DFT results

| crystal | space group | system | functional | remark | result | measured |
|---|---|---|---|---|---|---|
| rock-salt RbCl | Fm-3m | +3% biaxial strain in the (001) plane | r²SCAN | - | calculated smallest direct gap 5.457 eV | unstrained RbCl (NaCl type, Fm-3m): band gap = 8.2 eV |
| As2Se3 | - | sheet, +1.6% uniaxial strain along a shortest lattice vector, other dimensions held | PET-MAD-S 1.6 (machine-learned potential) | doubtful: it relaxed to a cell whose proportions differ from the given one's by over 8% | min. optical phonon freq. at Γ (imag. as negative) 23.21 cm^-1 | - |
| Pb2RuZrO6 | No. 87 | - | PW91 | - | magnetization M 0.20 Bohr magnetons per atom | - |
| SnPbZr2O6 | Pmm2 | +0.75% uniaxial strain along [010] | HSE06@PBE | - | calculated E_gap 2.49 eV | - |
| Cd2SSe | P3m1 | - | SevenNet-0 (machine-learned potential) | - | average volume per atom 28.1 Å³/atom | - |
| ScInN2 | No. 123 | under uniaxial strain of -0.5% in the [001] direction | LDA | - | average volume per atom 11.6 Å³/atom | - |
| titanium orthosilicate | No. 3 | - | HSE06 | - | calculated E_gap 5.78 eV | - |
| CdZn4Te5 | No. 160 | - | Stillinger-Weber (force field) | - | min. optical phonon freq. at Γ (imag. as negative) 30.43 cm^-1 | - |
| TaPt3Se8 | No. 10 | under biaxial strain of +2.4% in the (100) plane | r²SCAN | - | calculated E_gap 0.00 eV | - |
| FeCu3 | P4/mmm | +2.4% biaxial strain in the (001) plane | PBE | - | magnetization M 0.00 Bohr magnetons per atom | - |
| HfZrSn4S12 | - | nanosheet, uniaxially strained by +4% along a shortest lattice vector | LAK | - | electron affinity χ 5.50 eV | - |
| SnSi3 | No. 42 | - | PBE0 | doubtful: the step to a band edge, which was taken from another method's bands, may not hold here | calculated E_gap 1.22 eV | - |
| V4SeTe7 | P3m1 | on the lattice of Mo4SeTe7 | LDA | - | electronic density of states near the Fermi level (within about 0.4 eV) 0.820 states/eV per atom; spin polarisation near the Fermi level -8.37 %; largest on-site spin moment 0.528 μ_B | - |
| Sn3S2Se | No. 164 | cell parameters taken from Pb3S2Se | PBEsol | - | isotropic shear modulus μ (Hill approximation) 28.53 GPa; E_VRH 69.71 GPa; elastic constant C11 77.76 GPa; elastic constant C12 20.19 GPa; elastic constant C13 27.89 GPa; elastic constant C33 68.34 GPa | - |
| beta-mercury(II) sulfide | No. 216 | - | B3LYP | - | calculated smallest direct gap 0.545 eV | HgS (F-43m): optical gap = 0.54 eV (film, absorption edge from transmission and reflection) |
| yttrium orthoscandate | No. 194 | under uniaxial strain of -0.8% in the [1-100] direction | PBE | - | average lateral strain 0.272 % | - |
| Ge5SiN8 | Pm | +0.75% uniaxial strain along [010] | PBE | - | a 8.021 Å; lattice parameter b 3.101 Å; unit-cell edge length c 8.038 Å; D_calc 4.821 g/cc; average nearest-neighbor distance ⟨dNN⟩ 1.823 Å; minimum distance from Si to its nearest neighbors 1.747 Å | - |
| Lu2AsPO8 | No. 119 | under biaxial strain of -0.8% in the (100) plane | PBEsol | - | calculated E_gap 4.29 eV | - |
| ReW2O9 | P-3m1 | -1% uniaxial strain along [11-20] | PBE | - | average volume per atom 13.9 Å³/atom | - |
| MgAl | No. 123 | - | PET-OMAD-S (machine-learned potential) | - | average volume per atom 18.8 Å³/atom | - |
| Ti3C2Ge MAX phase | - | under uniaxial strain of -3% in the [1-100] direction | WC | - | electronic density of states near the Fermi level (within about 0.4 eV) 0.312 states/eV per atom | - |
| HfSn2GeO8 | No. 10 | - | PBE | - | formation energy from the elements -2.08 eV per atom | - |
| Zr2PtZn | No. 99 | - | revPBE | - | electronic density of states near the Fermi level (within about 0.2 eV) 0.625 states/eV per atom; average electron speed at the Fermi level 4.064 10⁵ m/s | - |
| ZrPtSe4 | - | nanosheet | HSE03 | - | calculated smallest direct gap 1.139 eV | - |
| Pt3Li3Sn2 | No. 25 | - | PBE | - | D_calc 10.77 g/cc; average nearest-neighbor distance ⟨dNN⟩ 2.713 Å; a 3.033 Å; lattice parameter b 9.081 Å; unit-cell edge length c 4.722 Å; average first-shell bond length around the Li site 2.762 Å | - |
| gallium monophosphide | - | - | SevenNet-l3i5 (machine-learned potential) | - | bulk modulus B 73 GPa | bulk modulus = 88.2 GPa (zincblende, ultrasonic) |
| zinc monoxide | No. 216 | under biaxial strain of -1% in the (111) plane | RPBE | without LO-TO splitting | highest optical phonon frequency at Γ 350 cm^-1 | unstrained ZnO (P63mc): highest zone-centre phonon = 551.7 cm⁻¹ (single crystal, 10 K, inelastic neutron scattering) |
| TaSiC2 | No. 186 | uniaxial ε_[1-100] = -2.25%, ε⊥ = 0 | PBEsol | - | average nearest-neighbor distance ⟨dNN⟩ 1.934 Å; minimum distance from Ta to its nearest neighbors 2.026 Å; longest Ta–neighbour distance in the first coordination sphere 2.148 Å | - |
| Mg3Na2P2S | No. 123 | -2.4% biaxial strain in (001), no Poisson relaxation | PBEsol | without LO-TO splitting | highest optical phonon frequency at Γ 399 cm^-1 | - |
| GaB3P4 | No. 215 | - | PBE+D3(BJ) | - | calculated smallest direct gap 0.268 eV | - |
| FeNi2 | No. 139 | - | PBEsol | - | electronic density of states near the Fermi level (within about 0.2 eV) 0.839 states/eV per atom; average electron speed at the Fermi level 3.566 10⁵ m/s; spin polarisation near the Fermi level -51.34 %; largest on-site spin moment 2.531 μ_B | - |
| HfZrCN | R3m | -2.25% biaxial strain in the (0001) plane | PBEsol | - | calculated E_gap 0.00 eV | - |